Simulation summary

| crystal | symmetry | case | functional | remark | result | measured |
|---|---|---|---|---|---|---|
| WB₂O₆ | C2/c | - | DFT-HSE06 | - | computed bandgap energy 3.87 eV | - |
| Ga₂ZnGeO₆ | R3 | - | DD-RSH-CAM with spin-orbit coupling | - | computed bandgap energy 5.47 eV | - |
| Be₂CuBS₄ | I4̄2m | temperature: 300, bands: hse06, carriers: holes, doping: 19 | strained cells' stresses (r2SCAN) | - | longitudinal elastic modulus (AMSET input) 202 GPa | - |
| GeAsTe | P3m1 | - | r2SCAN, for the best-conducting or the mean polarisation | above a zero of ε1 at 6.09 eV that is too damped to count | lowest plasmon excitation energy (polarization-averaged or polarized along the best-conducting direction) 17.74 eV | - |
| Na2S2O7 | P-1 | - | DFT-r2SCAN | - | volume per atom 12.7 Å3/atom | volume = 12.47 Å³/atom (diffraction) |
| NbInPbS₂ | Amm2 | - | r2SCAN with spin-orbit coupling | - | average band spin splitting at the Fermi energy calculated with r2SCAN 42 meV | - |
| BaSbO₂Cl | Cmcm | - | DD-r2SCANH with spin-orbit coupling | - | computed bandgap energy 5.03 eV | - |
| TaH₂ | Fm3̄m | - | DFT-PBEsol | - | isochoric thermal pressure coefficient γ_V at 300 K calculated with PBEsol 3.36 MPa/K; PBEsol magnitude of the mean linear thermal expansivity at T = 300 K 5.8 ppm/K | - |